RPBE predicts that layered lithium cobaltate (under biaxial strain of +0.75% in the (0001) plane) has a lowest zone-center optical phonon frequency (negative if imaginary) of 199.3 cm-1.
PBEsol predicts that TiRuGe (P4/nmm) has a lowest zone-center optical phonon frequency (negative if imaginary) of 134.1 cm-1, a phonon-limited in-plane resistivity ρab at 300 K of 32.82 μΩ cm, a c-axis ρe-ph at 300 K of 42.29 μΩ cm, an EPC constant λ of 0.318 and an average distance an electron travels between collisions at 300 K of 6.073 nm.
PBEsol predicts that TiNiGe half-Heusler has a lowest zone-center optical phonon frequency (negative if imaginary) of 245.9 cm-1, a mean clamped-ion dielectric constant of 21.68, an orientation-averaged phonon thermal conductivity at 300 K of 24.25 W/m-K, an average lattice thermal conductivity of the isotopically pure crystal at 300 K of 27.18 W/m-K, a long-wavelength refractive index n∞ averaged over polarisation directions of 4.657 and a double refraction (ne − no) of 0.000.
Experiment gives unstrained BN (P63/mmc) a thermal conductivity of 390 W/(m K) (polycrystal, in the basal plane, 295 K, steady state). Experiment gives unstrained BN (cubic, F-43m) a thermal conductivity of 6 W/(cm K), or 600 W/(m K) (polycrystal). Experiment gives unstrained BN (hexagonal, P63/mmc) a thermal conductivity of 3 W/(m K) (along c, approximate value). PBEsol predicts that w-boron nitride (under biaxial strain of +2% in the (10-10) plane) has a lowest zone-center optical phonon frequency (negative if imaginary) of 463.1 cm-1, an orientation-averaged phonon thermal conductivity at 300 K of 572.0 W/m-K, a phonon thermal conductivity κph in the plane normal to c at 300 K of 589.4 W/m-K, a c-axis phonon thermal conductivity κph at T = 300 K of 537.0 W/m-K and an average lattice thermal conductivity of the isotopically pure crystal at 300 K of 1083 W/m-K.
PBEsol gives rock-salt strontium monoselenide (under biaxial strain of -1.2% in the (001) plane) a lowest zone-center optical phonon frequency (negative if imaginary) of 131.7 cm-1, an orientation-averaged phonon thermal conductivity at 300 K of 17.02 W/m-K, a phonon thermal conductivity κph in the plane normal to c at 300 K of 18.31 W/m-K, a c-axis phonon thermal conductivity κph at T = 300 K of 14.46 W/m-K and an average lattice thermal conductivity of the isotopically pure crystal at 300 K of 18.16 W/m-K.
PW91 gives ordered Sc0.25Ga0.25Al0.5N (P-42m) ((001) plane strained biaxially by +3.6%, remaining dimensions unchanged) a lowest zone-center optical phonon frequency (negative if imaginary) of 199.3 cm-1.
PBEsol gives YHg2 (P6/mmm) a lowest zone-center optical phonon frequency (negative if imaginary) of 39.15 cm-1.
PBEsol predicts that Cd2PbS3 (I-4m2) has a lowest zone-center optical phonon frequency (negative if imaginary) of 19.69 cm-1.